wurtz-stannite Cu₂HgSiS₄
functional: r²SCAN
V/N: 19.2 A^3/atom

Mn3CoNi4 (space group P4/mmm), -3% biaxial strain in the (001) plane
functional: TASK
mean density of states in a window of roughly ±0.2 eV centred on EF: 0.530 states/eV per atom
spin polarization near the Fermi level: -49.16 %
largest local magnetic moment (spin contribution): 3.630 μB

BiNbO₄ (bismuth niobate) (space group P2/c)
functional: GGA-PBEsol
Voigt–Reuss–Hill shear modulus: 56.45 GPa
Hill Young's modulus EH: 148.9 GPa
polycrystalline Poisson's ratio ν (Hill average): 0.319
vL (polycrystal): 5.234 km/s
transverse sound velocity vt of the polycrystalline aggregate: 2.697 km/s

NiAs-type cobalt arsenide
functional: PET-OMat-S (machine-learned potential)
V/N: 13.9 A^3/atom
expt.: CoAs (Cmcm): volume = 13.43 Å³/atom (diffraction)

In₂Al₂PAs₃ (space group Cmm2), -1.5% equibiaxial strain in (001)
functional: HSE
calculated smallest valence-to-conduction band gap at the same k-point: 1.724 eV
strain energy Es: 3.762 meV/atom
average of the two in-plane principal stresses (tension taken as positive): -1.637 GPa

Hf₂Si (dihafnium silicide) (space group Pnma)
functional: SevenNet-0 (machine-learned potential)
Debye characteristic temperature from elastic data: 229.1 K

Rh6PdCu (space group C2/m), +1.5% biaxial strain in the (001) plane
functional: r²SCAN
V/N: 13.9 A^3/atom

WFe2Ni (space group P4/mmm), -1.6% biaxial strain in the (001) plane
functional: DFT-LDA
mean density of states in a window of roughly ±0.2 eV centred on EF: 0.932 states/eV per atom
avg. Fermi velocity vF: 2.649 10⁵ m/s
largest local magnetic moment (spin contribution): 0.000 μB

ZnS (zinc sulfide) (space group Cmcm)
functional: DFT-LDA
remark: doubtful: it includes the strain energy of another functional's geometry
formation energy from the elements: -0.51 eV/atom
expt.: ZnS (phase not stated): formation enthalpy = -202.9 kJ/mol (298 K)

YRh₂Zn₃ (space group P6/mmm)
functional: HSE
formation energy from the elements: -0.66 eV/atom

LuCu₇O₁₂ (space group Im3̄)
functional: GGA-PBEsol
calculated band gap: 0.00 eV

MnFe₃Al₂ (space group Cmmm), external pressure of 8 GPa
functional: DFT-LDA
magnetic moment per atom: 0.23 μB per atom

Sn₅Pb₂Si₃ (space group Imm2), +0.5% equibiaxial strain in (001)
functional: r²SCAN
maximum first-shell Sn–neighbour separation r_max: 2.877 Å

C4H6I2N2Zn (space group Cmcm), at 4 GPa
functional: r2SCAN+D3(BJ)
V/N: 13.5 A^3/atom
expt.: C4H6I2N2Zn (Cmcm) at ambient pressure: volume = 17.37 Å³/atom (220 K, diffraction)

SiTe₂ (silicon ditelluride) (space group Pa3̄)
functional: DFT-LDA
formation energy from the elements: 0.14 eV/atom

Zr₅Sb₄ (space group P6₃/mcm), -3% equibiaxial strain in (112̄0)
functional: r²SCAN
calculated band gap: 0.00 eV